DFT results

Task: estimate the r²SCAN result for ZnAl2Se4 in I-4, No. 82.
Answer: calculated band-gap energy 2.87 eV
Experiment gives it a band gap of 3.52 eV (at 13 K, by optical spectroscopy, on a single crystal).

Task: estimate the r2SCAN+rVV10 result for NbPO5 in P4/nmm, No. 129 (shear strain of +4.5% between the [001] and [100] directions).
Answer: calculated band-gap energy 3.69 eV

Q: What does BLYP give for ordered In0.5Ga0.5N in P3m1, No. 156 (P3m1 ordering, 38% unlike pairs)?
A: The calculated band-gap energy is 0.40 eV.
As measured, In0.5Ga0.5N (alloy, wurtzite, P63mc) has a band gap of 1.75 eV (film, 295 K, optical absorption).

Task: estimate the LAK result for spinel MgRh2O4.
Answer: calculated band-gap energy 1.78 eV

Task: estimate the GGA-PBE result for SbFeO3 in R3m, No. 160 (under uniaxial strain of +0.75% in the [0001] direction).
Answer: calculated band-gap energy 0.86 eV

Task: estimate the LDA result for SrSnGe2 in P4/mmm (at 0.5 GPa).
Answer: calculated band-gap energy 0.00 eV

Task: estimate the PBE0@PBE result for K3Sb2Cl9 in P321.
Answer: calculated band-gap energy 3.76 eV

Task: estimate the HSE result for a two-dimensional structure of GaN.
Answer: calculated band-gap energy 3.58 eV

Q: What does HSE06@PBE give for CdZnTe2 in P3m1 (+0.8% biaxial strain in the (0001) plane)?
A: The calculated band-gap energy is 1.65 eV.

Task: estimate the revPBE result for w-BN.
Answer: calculated band-gap energy 5.24 eV
In experiments on BN (h-BN, P63/mmc), the band gap is 6.1 eV.

Task: estimate the PBE0@PBE result for ordered NaAl0.5In0.5Si2O6 in C2, No. 5.
Answer: calculated band-gap energy 6.79 eV

Q: What does HSE06@PBE give for AsF5 in I4/m?
A: The calculated band-gap energy is 6.05 eV.

Task: estimate the GW (G0W0@PBE) result for KBe2BO3F2 in R32, No. 155 (under 5 GPa).
Answer: calculated band-gap energy 10.44 eV
Measurements on KBe2BO3F2 (R32) at ambient pressure find an optical gap of 8.43 eV (UV absorption edge).

Q: What does HSE give for ordered GeS0.25Se0.25Te0.5 in P2/m, No. 10?
A: The calculated band-gap energy is 0.50 eV.

Task: estimate the r2SCAN+D3(BJ) result for ordered InSe0.5S0.5 in C2/m, No. 12.
Answer: calculated band-gap energy 1.06 eV

Q: What does HSE06@PBE give for ordered Cs0.5Na0.5Cl in R-3m, No. 166 (ε_biax = +3% in the (0001) plane, all other strains zero)?
A: The calculated band-gap energy is 5.71 eV.